Computed values

At the GGA-PBEsol level, monoclinic RbAsS2 (Cc) shows a bulk modulus of 12 GPa.

At the PET-OMat-S (machine-learned potential) level, tetragonal zinc telluride (ZnTe) (P4_2/mnm) shows a mean lattice thermal conductivity at 300 K of 5.385 W/(m K), a lattice thermal conductivity across the c axis at 300 K of 4.703 W/(m K), a lattice thermal conductivity along the c axis at 300 K of 6.751 W/(m K) and a mean lattice thermal conductivity at 300 K with a single isotope of each element of 5.517 W/(m K). In the lab, ZnTe (F-43m) shows a thermal conductivity of 18 W/(m K) (300 K, lattice part) and a thermal conductivity of 18 W/(m K) (300 K). In the lab, ZnTe (cubic, F-43m) shows a thermal conductivity of 0.18 W/(cm K) (300 K).

According to HSE, TiPdAu (I4mm) (-0.5% biaxial strain in the (110) plane) has a lowest optical phonon at the zone centre (negative if imaginary) of 134.6 cm⁻¹.

According to r²SCAN, tetragonal Ca6Mg3CdAl2 intermetallic (I4mm) has a density of states within about 0.4 eV of the Fermi level of 0.614 states/eV per atom, a highest zone-centre vibration of the computed cell of 220.7 cm⁻¹ and an energy of mixing from Ca3Mg2Al and Ca3Cd2Al in the P4/mmm structure of 1.682 meV/atom.